HSE06 ΔSCF on r2SCAN+rVV10 geometries run on α-cristobalite SiO2(101) with 4.9 single silanols per nm², O atom (in C2HO3Ru; bonded to C; one of 2 alike) of the adsorbed product of the step O-Ru(C5H5)(CO)2* + H2O → O-Ru(OH)(CO)2* + CpH (earlier: RuCpEt(CO)2 binds at O-H and loses Et as C2H6), coverage 0.61 per nm² (remark: not checked against measurements; the product may have lower forms) finished: core-level O 1s binding-energy shift (relative to O bonded to C in gaseous RuCpEt(CO)2) = 1.45 eV
scalar-relativistic Hartree-Fock run on isolated system of one neutral molybdenum atom and one neutral hafnium atom, lowest electronic state found, relative to the separate atoms (remark: not checked against measurements; lacks spin-orbit coupling, which matters here) finished: interaction energy (1.8 Å apart) = 5.867 eV, interaction energy (2 Å apart) = 3.039 eV, interaction energy (2.2 Å apart) = 1.818 eV
DD-RSH-CAM run on inverse spinel dizinc stannate [P4₁22, No. 91], substitutional phosphorus on the zinc site, on the 4c site with 4 O neighbours at a mean 1.99 Å (remark: this charge state isn't settled) finished: distance from the P atom to its nearest neighbour, O (charge +3) = 1.54 Å, displacement of the P atom from the lattice site (charge +3) = 0.03 Å
r²SCAN run on Ti6O [P-31c] finished: lattice constant a = 5.103 Å, lattice constant c = 9.449 Å; vs experiment: a = 5.14, c = 9.48 Å (diffraction)
PBEsol at r2SCAN's lattice run on sphalerite-type cadmium(II) telluride, interstitial hydrogen atom, charge +1, C3v symmetry, local vibrational mode: the 2nd highest of 2, a bend or wag of H across its bond to Te, 2-fold degenerate finished: harmonic wavenumber (64-site cell, one k-point) = 341 cm-1
r2SCAN+rVV10 run on M-phase (P21/c) ZrO₂ (1̄01) film with 8 layers of metal ions and vacuum on both sides, with 5 H2O taken up on each face per 35 Å² cell (remark: not checked against measurements) finished: spacing between cation layers 1 and 2 (counted from the surface, mean of both faces) = 1.899 Å, spacing between cation layers 2 and 3 (counted from the surface, mean of both faces) = 2.008 Å, spacing between cation layers 3 and 4 (counted from the surface, mean of both faces) = 1.986 Å, spacing between cation layers 4 and 5 (counted from the surface, mean of both faces) = 1.978 Å
detailed balance with unit sticking on RPBE//rev-vdW-DF2 run on CH₃(ads) on hex. MoSi₂(101̄1) (Si-term.) (remark: the same calculation in rev-vdW-DF2 missed its lab check on binding energies) finished: log10 of the desorption rate constant in s⁻¹ (200 °C) = -4.3, log10 of the desorption rate constant in s⁻¹ (300 °C) = -0.8, log10 of the desorption rate constant in s⁻¹ (400 °C) = 1.7
r2SCAN+rVV10 run on H₂O adsorbed on the W(110)(2×1)-O surface with O in threefold hollows at 1/2 ML, coverage 0.88 per nm², intact finished: shortest bond from adsorbate O to surface W = 2.29 Å, largest change in O-H bond length on adsorption = 0.013 Å